{"compound": "In2O3", "space_group": "Pbcn", "system": "-1.5% biaxial strain in the (100) plane, other dimensions held", "lab value": "unstrained In2O3 (Ia-3): electron mass 0.3 m_e (density-of-states)", "method": "DFT (PBE)", "conduction-band effective mass [m_e]": 0.14}
{"compound": "ordered CdTe0.5Se0.5", "space_group": "P-4m2", "system": "-4.5% biaxial strain in the (001) plane", "method": "HSE06 hybrid DFT", "calculated Eg^dir [eV]": 1.153}
{"compound": "CdZnMn4O8", "space_group": "F222", "system": "+1.5% biaxial strain in the (001) plane", "method": "DFT (PBEsol)", "V/N [Å³/atom]": 11}
{"compound": "ordered RbCl0.5Br0.5", "space_group": "P4/mmm", "system": "+3% biaxial strain in the (001) plane, other dimensions held", "method": "DFT (PBEsol)", "strain energy Es [meV atom⁻¹]": 8.341, "mean in-plane normal stress in the tension-positive convention [GPa]": 1.300}
{"compound": "Fe2Co3Ni", "space_group": "Cm", "system": "+1.5% biaxial strain in the (100) plane", "method": "SevenNet-0 (machine-learned potential)", "V/N [Å³/atom]": 11}
{"compound": "MgAl", "space_group": "P2/m", "method": "r2SCAN meta-GGA", "N(E) within ~0.2 eV of EF [states/eV per atom]": 0.423}
{"compound": "cubic perovskite lead titanate", "lab value": "PbTiO3 (tetragonal, P4mm): highest zone-centre phonon 794 cm⁻¹ (single crystal, A1(LO3) mode, Raman)", "method": "DFT (PBEsol)", "remark": "without LO-TO splitting", "maximum zone-center phonon frequency (no LO-TO splitting) [cm-1]": 496}
{"compound": "HfSn3O8", "space_group": "P2", "method": "DFT (PBE)", "lowest ω_opt(Γ) (< 0 if imaginary) [cm-1]": 119.1, "orientationally averaged electronic relative permittivity εr,∞": 4.685, "directionally averaged long-wavelength refractive index": 2.164}
{"compound": "HfTiTaN3", "space_group": "P-3m1", "method": "PET-OMAD-S (machine-learned potential)", "elastic constant C44 [GPa]": 193.8, "ν_VRH": 0.289, "isotropic aggregate VP [km/s]": 6.188, "transverse wave speed cT in a polycrystalline solid [km/s]": 3.372, "ΘD (elastic) [K]": 513.1}
{"compound": "InAlO3", "space_group": "R32", "system": "on the lattice of InGaO3", "method": "vdW-DF-cx", "hole effective mass (harmonic mean over directions) [m_e]": 2.234}
{"compound": "PtGe3SSe3", "space_group": "R3m", "method": "SevenNet-0 (machine-learned potential)", "remark": "doubtful: it relaxed to a cell whose proportions differ from the given one's by over 8%", "V/N [Å³/atom]": 22}
{"compound": "ordered Ir2Ge0.5Si0.5", "space_group": "R-3m", "method": "MACE-MPA-0 (machine-learned potential)", "polycrystalline shear modulus in the Voigt-Reuss-Hill approximation [GPa]": 79.10, "polycrystalline Young's modulus (Hill) [GPa]": 213.3, "ν_VRH": 0.348, "isotropic aggregate VP [km/s]": 4.694, "transverse wave speed cT in a polycrystalline solid [km/s]": 2.264, "ΘD (elastic) [K]": 303.2}
{"compound": "CdBr2 (cadmium bromide)", "system": "2D slab", "method": "DFT (PBE)", "lowest ω_opt(Γ) (< 0 if imaginary) [cm-1]": 67.83}
{"compound": "CoAgGe2", "space_group": "Pmn21", "method": "AM05", "N(E) within ~0.2 eV of EF [states/eV per atom]": 0.408}
{"compound": "InI (indium(I) iodide)", "system": "2D slab", "method": "PW91", "ionization potential [eV]": 4.7}
{"compound": "Bi2RuTiO6", "space_group": "R3", "method": "HSE06 hybrid DFT", "calculated Eg [eV]": 1.3}
{"compound": "AlB3As4", "space_group": "P-6m2", "method": "PBE+D3(BJ)", "conduction-band effective mass [m_e]": 0.31}
{"compound": "CsRbClI", "space_group": "P4mm", "system": "-3.6% biaxial strain in the (001) plane", "method": "DFT (PBEsol)", "strain energy Es [meV atom⁻¹]": 12.41, "mean in-plane normal stress in the tension-positive convention [GPa]": -1.118}
{"compound": "InP (indium phosphide)", "system": "-2% biaxial strain in the (001) plane", "method": "Vashishta (force field)", "lowest ω_opt(Γ) (< 0 if imaginary) [cm-1]": 332.1}
{"compound": "PdSi", "space_group": "F-43m", "method": "DFT (PBE)", "remark": "doubtful: it includes the strain energy of another functional's geometry", "E − E(Pnma) [meV atom⁻¹]": 496.8}
{"compound": "PbWO5", "space_group": "Pm", "method": "DFT (PBEsol)", "average Pb-site bond length (5 nearest neighbors) [angstrom]": 2.170}
{"compound": "MgCo6Si6", "space_group": "P6/mmm", "method": "r2SCAN meta-GGA", "volumetric mass density [g/cm3]": 6.011, "mean nearest-neighbour distance [angstrom]": 2.336, "unit-cell edge length a [angstrom]": 4.859, "c [angstrom]": 7.381, "mean first-shell distance at the Si site [angstrom]": 2.390}
{"compound": "Sn5S7Se3", "space_group": "P3m1", "system": "P3m1 order with 20% unlike pairs", "lab value": "Sn5S7Se3 (alloy, P-3m1): band gap 1.8 eV (indirect absorption edge at 5-300 K)", "method": "PBEsol0", "calculated Eg [eV]": 2.1}
{"compound": "LiNbO3 (lithium niobate)", "space_group": "C2/m", "method": "DFT-LDA", "hole effective mass (harmonic mean over directions) [m_e]": 1.458}
{"compound": "YSc2InN4", "space_group": "R3m", "system": "-2.4% biaxial strain in the (0001) plane", "method": "DFT (PBEsol)", "unit-cell edge length a [angstrom]": 3.203, "c [angstrom]": 32.05, "volumetric mass density [g/cm3]": 6.116, "mean nearest-neighbour distance [angstrom]": 2.260, "d_min(In–first shell) [angstrom]": 2.288, "largest In–ligand distance in the first coordination shell [angstrom]": 2.313}
{"compound": "Na2Mn2PAs", "space_group": "P4mm", "system": "spins ferromagnetic", "method": "DFT (PBE)", "N(E) within ~0.4 eV of EF [states/eV per atom]": 0.579, "spin polarization around the Fermi energy [%]": -17.58, "largest local magnetic moment (spin contribution) [μ_B]": 1.562}
{"compound": "L12 MgAg3", "method": "DFT (PBEsol)", "bulk elastic modulus [GPa]": 97}
{"compound": "zinc-blende HgSe", "space_group": "F-43m", "lab value": "volume 28.15 Å³/atom (diffraction)", "method": "DFT (PBEsol)", "V/N [Å³/atom]": 29}
{"compound": "FeCoPtNi", "space_group": "Pmmm", "system": "-1% uniaxial strain along [010]", "method": "DFT-LDA", "remark": "doubtful", "average electron speed at the Fermi level [10⁵ m/s]": 3.320}
{"compound": "In2GaSb3", "space_group": "P3m1", "method": "DFT-LDA", "remark": "doubtful: it includes the strain energy of another functional's geometry", "enthalpy of formation [eV atom⁻¹]": -0.1}
{"compound": "Ga3Al3NAs5", "space_group": "Pmm2", "method": "PET-OMAD-S (machine-learned potential)", "enthalpy of formation [eV atom⁻¹]": -0.3}
{"compound": "S (sulfur)", "space_group": "P3121", "method": "HSE06@PBE", "calculated Eg^dir [eV]": 3.674}